First-principles data

In the lab, BiOF (P4/nmm) shows a volume of 14.66 Å³/atom (diffraction). According to DFT (r2SCAN), BiOF (space group R-3m) has a mean atomic volume of 15.5 A^3/atom.
At the GFN1-xTB (tight binding) level, Ge3Si (space group P6_3mc) shows a mean atomic volume of 23.7 A^3/atom.